Computed values

Al1 S1 Se1 Tl1 (space group R3m, #160) (biaxial ε_∥ = +0.75%, (0001) plane) was studied in optB88-vdW (remark: without LO-TO splitting), where its highest phonon wavenumber at q = 0 (without LO–TO splitting) equals 348 cm^-1. ordered Ge0.25Si0.75O2 (space group C2, #5) was studied in B3LYP, where its theoretical E_gap equals 6.94 eV. Ba2 O6 Ru1 Zr1 (space group Fm-3m, #225) ((001)-plane biaxial strain: -3%, cell clamped out of plane) was studied in DFT (PBEsol), where its density of states N(E) averaged over approximately E_F ± 0.2 eV equals 0.257 states/eV per atom, its spin polarization near the Fermi level equals -84.82 % and its highest spin magnetic moment among all atomic sites equals 1.034 μ_B. Within PBE+D3(BJ), NbMoS2Se2 (space group P3m1) is found to have an atomic volume of 19.2 A^3/atom. Au5 Sn1 (space group R32, #155) (biaxial ε_∥ = +0.75%, (0001) plane) was studied in PET-OMat-S (machine-learned potential), where its atomic volume equals 19.0 A^3/atom. Experimentally, unstrained Au5 Sn1 (R32) has a volume of 17.88 Å³/atom (diffraction). Li2 Nb1 O6 V1 (space group Fm-3m, #225) was studied in r2SCAN meta-GGA (remark: doubtful), where its electron effective mass equals 0.44 m_e. Pb3Ti2SnO9 (space group Pm) (+2.25% biaxial strain in the (001) plane, other dimensions held) was studied in r2SCAN meta-GGA, where its ⟨d_NN⟩ equals 2.036 Å, its shortest Ti–neighbor distance in the first coordination shell equals 1.773 Å and its largest Ti–ligand distance in the first coordination shell equals 2.297 Å. Ge1 Si2 (space group Cm, #8) (+2% strain applied along the [100] axis) was studied in GLLB-SC, where its theoretical direct gap E_g,dir equals 0.742 eV. Within DFT-LDA, Fe2P-type barium chloride is found to have an electron effective mass of 0.56 m_e. A 2D sheet of ordered W0.5Mo0.5S2 was studied in DFT (PBEsol), where its VBM depth below vacuum equals 5.86 eV. Within DFT (PBEsol), Ga1 In6 Sb7 (space group R3m, #160) (biaxial ε_∥ = +1.6%, (0001) plane) is found to have a theoretical E_gap of 0.00 eV. Within BLYP, NbMoCo6 (space group P-6m2) (-3.6% uniaxial strain along [11-20]) is found to have a net magnetization of 0.20 Bohr magnetons per atom. Co1 Ni1 Si1 (space group F-43m, #216) was studied in WC, where its net magnetization equals 0.40 Bohr magnetons per atom. Within PET-MAD-S 1.6 (machine-learned potential), NbMo4 (space group Fmmm) (remark: without LO-TO splitting) is found to have a highest phonon wavenumber at q = 0 (without LO–TO splitting) of 213 cm^-1. Within DFT-LDA, Cl1 F1 Ge1 (space group P4/nmm, #129) is found to have a reciprocal of the direction-averaged inverse hole effective mass of 0.660 m_e. Within r2SCAN+D3(BJ), HgBr (space group I4/mmm) (-0.8% uniaxial strain along [100]) (remark: doubtful) is found to have a reciprocal of the direction-averaged inverse hole effective mass of 0.716 m_e. Within DFT (PBE), Bi2 Pt8 Te1 (space group P4/mmm, #123) (pressure: 4.5 GPa) is found to have a density of states N(E) averaged over approximately E_F ± 0.4 eV of 0.410 states/eV per atom. Ag1 Cd1 Ir1 Sn1 (space group P2_1, #4) was studied in PET-OMAD-S (machine-learned potential), where its heat of formation equals -0.02 eV atom⁻¹. Within DFT (PBEsol), MnBiS2Cl (space group C2/m) (+3% biaxial strain in the (001) plane) is found to have a net magnetization of 1.00 Bohr magnetons per atom. Within DFT (PBEsol), TlScS2 (space group P63/mmc) (+1% biaxial strain in the (0001) plane) is found to have a total energy per atom referenced to zero strain of 1.469 meV atom⁻¹ and a mean biaxial stress (tension positive) of 1.046 GPa. ordered W0.5Mo0.5Se2 (space group P-6m2, #187) was studied in DFT-LDA, where its atomic volume equals 19.4 A^3/atom. ordered Sn0.25Si0.75O2 (space group P3m1, #156) was studied in RPBE, where its theoretical direct gap E_g,dir equals 3.150 eV. Within PET-OMat-S (machine-learned potential), Hf2WTiO8 (space group Cmmm) (remark: without LO-TO splitting) is found to have a highest phonon wavenumber at q = 0 (without LO–TO splitting) of 779 cm^-1. La2 Ni1 S6 Zn1 (space group R-3, #148) (biaxial ε_∥ = +2%, (0001) plane) was studied in SevenNet-0 (machine-learned potential), where its atomic volume equals 20.2 A^3/atom. Within DFT (PBE), zinc silicon nitride (ZnSiN2) (space group R3m, #160) (biaxial ε_∥ = +1.6%, (0001) plane) is found to have a cell length a of 3.138 Å, a c-axis length of 15.55 Å, a mass density of 4.561 g cm⁻³, a ⟨d_NN⟩ of 1.805 Å, a shortest N–neighbor distance in the first coordination shell of 1.669 Å and a largest N–ligand distance in the first coordination shell of 2.131 Å. Bi4 O4 Se1 Te1 (space group C2/m, #12) (+3% strain applied along the [001] axis) was studied in MACE-MPA-0 (machine-learned potential), where its atomic volume equals 20.0 A^3/atom. La4 Lu1 O12 Sc3 (space group P-1, #2) (+2% strain applied along the [001] axis) was studied in r2SCAN meta-GGA, where its electron effective mass equals 1.49 m_e. ZrSn2Si3O12 (space group P1) was studied in HSE03, where its theoretical direct gap E_g,dir equals 3.901 eV. lithium zinc vanadate (LiZnVO4) (space group P4_122, #91) was studied in r2SCAN meta-GGA, where its highest spin magnetic moment among all atomic sites equals 0.000 μ_B. Within DFT (PBEsol), beta′-AgZn (space group Pm-3m, #221) (-1% strain applied along the [111] axis) is found to have a density of states N(E) averaged over approximately E_F ± 0.2 eV of 0.242 states/eV per atom, a mean magnitude of the group velocity on the Fermi surface of 14.63 10⁵ m/s, a total energy per atom referenced to zero strain of 0.703 meV atom⁻¹ and a uniaxial tensile stress (negative in compression) of -1.564 GPa. ordered PtS0.5Se1.5 (space group Cm, #8) (biaxial ε_∥ = +1.6%, (100) plane) was studied in PBE+D3(BJ), where its largest S–ligand distance in the first coordination shell equals 2.452 Å and its strain perpendicular to the (100) plane equals -2.153 %. Ba1 Hf1 O2 S1 (space group P4/mmm, #123) (pressure: 3 GPa) was studied in r2SCAN meta-GGA, where its theoretical direct gap E_g,dir equals 2.871 eV.